Calculated properties

We ran DFT (PBEsol) on GaIn$_{3}$BSb$_{5}$ (R3m) (-3% uniaxial deformation along [0001]) and found that its DOS within ~0.2 eV of E$_{F}$ is 0.102 states/eV per atom, its ΔE vs. the undeformed cell is 7.598 meV/atom and its uniaxial stress (tension positive) is -2.616 GPa.
We ran PET-OMat-S (machine-learned potential) on CuAg5Sn2 (Pm) and found that its atomic volume is 18.7 Å³ per atom.
We ran PBEsol+DMFT on FeMnSe$_{2}$ (P-4m2) (+1.5% uniaxial deformation along [001]) and found that its largest paramagnetic-state d-shell local moment at long times is 2.509 Bohr magnetons and its maximum instantaneous local moment of a d shell is 3.014 Bohr magnetons.
When CePt2Al3 (P6/mmm) (on the lattice of CeNi2Al3) is calculated with DFT (PBEsol), the average nearest-neighbor distance is 2.592 Å and the average of the 6 shortest interatomic distances from the Pt site is 2.506 Å.
When Mg$_{2}$SiO$_{4}$ (P-3m1) (biaxially strained by -1.6% in the (0001) plane) is calculated with PET-MAD-S 1.6 (machine-learned potential), the atomic volume is 10.1 Å³ per atom. In the lab, unstrained Mg2SiO4 (Pnma) shows a volume of 10.33 Å³/atom (298 K, diffraction).
We ran DFT (PBEsol) on NdLiSe$_{2}$ (R-3m) and found that its ρ is 5.481 g/cm³, its average nearest-neighbor distance is 2.850 Å, its length of lattice vector a is 4.133 Å, its lattice parameter c is 18.99 Å and its average of the 6 shortest interatomic distances from the Li site is 2.836 Å.
We ran DFT (PBEsol) on Ge$_{2}$Sn$_{2}$S$_{3}$Te (Cm) and found that its lowest photon energy hν with α ≥ 10 μm⁻¹ is 0.833 eV, its 589 nm reflectivity is 61.98 %, its index of refraction at 589 nm is 5.139, its extinction coefficient k at 589 nm is 4.047, its index of refraction at 193 nm is 1.183 and its extinction coefficient k at 193 nm is 2.005.
We ran DFT (PBEsol) on CuTa$_{2}$CS$_{2}$ (P3m1) and found that its formation energy from the elements is -0.79 eV per atom.
We ran DFT (r2SCAN) on Ti$_{2}$MoC (Cmcm) and found that its ρ is 6.424 g/cm³, its average nearest-neighbor distance is 2.238 Å, its length of lattice vector a is 3.036 Å, its b-axis length is 10.09 Å, its lattice parameter c is 6.873 Å and its average of the 2 shortest interatomic distances from the Ti site is 2.305 Å.
When SnTa$_{2}$S$_{4}$Se$_{2}$ (P3m1) is calculated with r2SCAN+D3(BJ), the formation energy from the elements is -0.80 eV per atom.
When AlIn$_{6}$Sb$_{3}$As$_{4}$ (R3m) is calculated with MACE-MPA-0 (machine-learned potential), the K$_{0}$ is 52 GPa.
We ran DFT (PBEsol) on Ge$_{3}$PO$_{4}$F$_{3}$ (P1) and found that its formation energy from the elements is -1.94 eV per atom.